Calculated properties

r2SCAN predicts that FeNi2Al4 (R-3m) has a 11 component of the elastic stiffness tensor in Voigt notation of 260 GPa, a 12 component of the elastic stiffness tensor in Voigt notation of 87.1 GPa, a 13 component of the elastic stiffness tensor in Voigt notation of 69.0 GPa, a 33 component of the elastic stiffness tensor in Voigt notation of 277 GPa, a 44 component of the elastic stiffness tensor in Voigt notation of 91.3 GPa and a 14 component of the elastic stiffness tensor in Voigt notation of -4.8 GPa.
r2SCAN predicts that Pd₈InGa₂ (Immm) has a bare intraband plasma frequency ħω_p of 4.96 eV, a minimum unscreened plasma energy over polarizations of 4.68 eV, a quasi-static Q_LSPR (−ε_1/ε_2) at 633 nm of 0.29, an α_s (opaque sample) of 35 %, a T_lum (film thickness 10 nm) of 22 % and a width of the energy range where the principal components of Re ε differ in sign of 0.00 eV.
r2SCAN+U+rVV10 predicts that CoTa2F12 (P-1) has a magnitude of e²qQ/h at the Ta site of 402 MHz and a maximum tantalum nuclear quadrupole resonance (NQR) frequency of 84.9 MHz.
r2SCAN predicts that Ir2Zn3Sn2 (P63/mmc) has a mean atomic volume of 17.6 A^3/atom.
r2SCAN predicts that Zr4NbAu3 (P4/mmm) has a colour parameter L* of 78, an a* of 1, a CIELAB b* of 10 and a C* of 11.
r2SCAN gives CaPd₄Si₂ (P4₂/mnm) an E_form of -0.77 eV/atom.
r2SCAN+rVV10 gives C₄H₁₂N₂O₁₃Si₆ (C2/c) a mean atomic volume of 9.8 A^3/atom. In the lab, it shows a volume of 10.09 Å³/atom (diffraction).
r2SCAN predicts that AgBSe2 (P21) has an average atomic basin volume of silver from Bader analysis of 21.7 Å³, an average atomic basin volume of boron from Bader analysis of 8.7 Å³ and an average atomic basin volume of selenium from Bader analysis of 30.1 Å³.